With MACE-MPA-0 (machine-learned potential), we obtain for cubic Ta2ScNaO6 (No. 225) a bulk modulus of 207 GPa.
With TASK, we obtain for orthorhombic Pd2CaSrO6 (No. 38) (remark: doubtful) a directional harmonic mean hole mass ⟨1/m_h*⟩⁻¹ of 2.198 m_0.
Calculations on monoclinic ZnPt2Si (No. 11) with PBEsol yield a cell volume per atom of 15.4 Å³ per atom.
Calculations on monoclinic GaCaP2O8 (No. 12) with r²SCAN yield a Ca-site bond length averaged over the 10 nearest neighbours of 2.698 Å.
With GW (G0W0@r2SCAN), we obtain for a 2D slab of Ti2ZrHfSe8 (+1% in-plane uniaxial strain perpendicular to the shortest lattice vector) a computed lowest direct bandgap of 1.002 eV.
Calculations on TaS (P63/mmc) with PET-OMat-S (machine-learned potential) yield a cell volume per atom of 15.4 Å³ per atom.
Calculations on cubic Au3Mn (No. 221) with revTPSS (remark: not the ground state) yield a N(E) within ~0.2 eV of E_F of 0.495 states/eV per atom, a ⟨v_F⟩ of 6.579 10⁵ m/s, a spin polarisation in the vicinity of the Fermi level of -38.48 % and a maximum spin magnetic moment on a single atom of 4.108 Bohr magnetons.
Calculations on Sc2Ge3S3Te3 (R3m) with LDA yield a N(E) within ~0.4 eV of E_F of 0.269 states/eV per atom.
With r2SCAN+rVV10, we obtain for monoclinic C13H10N4O5 (No. 5) (remark: doubtful: it includes the strain energy of another functional's geometry) a heat of formation of -0.18 eV atom⁻¹.
Calculations on orthorhombic FeHf2Si (No. 63) with r²SCAN yield a heat of formation of -0.51 eV atom⁻¹.
Calculations on orthorhombic InMgRbTe2 (No. 67) (fixed RbMgAuTe2 cell) with PBEsol yield a N(E) within ~0.2 eV of E_F of 0.471 states/eV per atom.
Calculations on AgCu2Ga5 (Cm) (on the lattice of AgCu2Al5) with r²SCAN yield an average distance from each atom to its closest neighbor of 2.608 Å and a d_avg (Ga site to first-shell neighbours) of 2.806 Å.
Calculations on rhombohedral MgLaPO (No. 166) with MACE-MPA-0 (machine-learned potential) yield a heat of formation of -2.11 eV atom⁻¹.
With MS-PBEl, we obtain for monoclinic V2NiS6 (No. 12) (remark: doubtful: it includes the strain energy of another functional's geometry) a heat of formation of -0.55 eV atom⁻¹.
With r²SCAN, we obtain for Sc2FeRu3C2P2 (Cm) (+0.8% biaxial strain in the (100) plane) a N(E) within ~0.2 eV of E_F of 0.375 states/eV per atom, a strain energy per atom of 1.365 meV/atom and a mean in-plane stress σ_∥ (positive = tensile) of 2.177 GPa.
Calculations on Ba4RhP (C2/m) with MACE-MPA-0 (machine-learned potential) (remark: without LO-TO splitting) yield a highest Γ-point phonon frequency of 204 cm-1.
With PBEsol, we obtain for rhombohedral Co6Nb7 (No. 166) (uniaxial [1-100] strain of +2%, laterally clamped) a computed band gap of 0.00 eV.
Calculations on rhombohedral silver antimony ditelluride (No. 166) with AM05 yield a cell volume per atom of 27.2 Å³ per atom. Experiment gives AgSbTe2 (P4/mmm) a volume of 27.91 Å³/atom (293 K, diffraction).
With PBEsol+DMFT, we obtain for ZrTi5Ga2O2 (Amm2) a largest lasting magnetic moment of any d shell in the paramagnetic regime of 0.184 Bohr magnetons, a largest instantaneous d-electron local moment of 1.617 Bohr magnetons and a quasiparticle mass enhancement 1/Z of 1.215.
Calculations on tetragonal ZrHf4N4 (No. 87) with r2SCAN+SOC yield a cell volume per atom of 13.0 Å³ per atom.
Calculations on monoclinic Hf2In2O7 (No. 12) with HSE06 yield an effective mass of electrons of 0.46 m_0.
Calculations on orthorhombic Ag2MgTeSe4 (No. 74) (under biaxial strain of +0.5% in the (010) plane) with SevenNet-0 (machine-learned potential) yield a cell volume per atom of 23.3 Å³ per atom.
Calculations on Rb2VBr5 (I4mm) with r²SCAN yield a density ρ of 3.526 g/cm³, an average distance from each atom to its closest neighbor of 2.756 Å, a lattice parameter along the a axis of 7.860 Å, a c of 9.474 Å and a V-site bond length averaged over the 5 nearest neighbours of 2.484 Å.
Calculations on monoclinic ordered Mo0.75W0.25Se2 (No. 8) with MACE-MPA-0+D3(BJ) (machine-learned potential) yield a cell volume per atom of 20.3 Å³ per atom.